Simulation summary

ScTe (P63/mmc) | PBE | average volume per atom 25.8 A^3/atom; vs measured: volume = 24.71 Å³/atom (293 K, diffraction)